crystal, symmetry, case, method, remark, result, observed
tetragonal CdSc2O4, P-42m, -, DD-r²SCANH, -, theoretical energy gap 5.33 eV, -
cubic TaRuCoGa, P-43m, -, AM05, doubtful: it includes the strain energy of another functional's geometry, relative energy vs. F-43m ordering -43.73 meV atom⁻¹, -
orthorhombic Hf2Pt3Cu3, Pmmm, P = 4.5 GPa, r2SCAN, -, V/N 14.9 Å3/atom, -
trigonal Ti2SnS3Se3, P3m1, uniaxially strained by -0.5% along [1-100], BEEF-vdW, -, V/N 24.1 Å3/atom, -
tetragonal ScSnO, P4/nmm, -, PBEsol, -, V/N 17.1 Å3/atom, -
orthorhombic ScZr4In, Cmmm, -, PBEsol, -, theoretical energy gap 0.00 eV, -
trigonal Pb3Hg5S8, P3m1, -, HSE06, -, theoretical E_g (direct) 0.917 eV, -
Cd2SbCl, R3m, on the lattice of Cd2AsCl, PBEsol, without LO-TO splitting, highest Γ-point phonon frequency 215 cm⁻¹, -
rhombohedral Sc4AuAg2Al, R-3m, -, r2SCAN, -, K_0 94 GPa, -
monoclinic SnMoSe4, Cm, -, HSE06, -, theoretical energy gap 0.00 eV, -
orthorhombic Ga2O3, Pnma, -, rev-vdW-DF2, -, V/N 11.6 Å3/atom, "Ga2O3 (C2/m): volume = 10.44 Å³/atom (273 K, diffraction)"
monoclinic Ga5InN6, P2/m, lattice fixed to that of Sc5InN6, r2SCAN, "doubtful: a control may not isolate what it is meant to, or may not be quite as described", m_e* 0.21 m_0, -
ScGe3BiTe6, R3m, at 6 GPa, rev-vdW-DF2, "doubtful: the average over energy may be far from the value at the Fermi level itself, and can even change the other way", average DOS within approximately ±0.4 eV of the Fermi level 0.287 states/eV per atom, -
Ba2Cu2AsSbF2, P4mm, -1.2% biaxial strain in the (001) plane, PBEsol, doubtful, energy difference ΔE with respect to the unstrained lattice 1.462 meV atom⁻¹, -
tetragonal Fe4Co3, I4/mmm, P = 8 GPa, PBEsol, -, magnetic moment per atom 2.21 Bohr magnetons per atom, -
tetragonal WCo2Pt, P4/mmm, -, rSCAN, -, average electron speed at the Fermi level 2.204 10⁵ m/s, -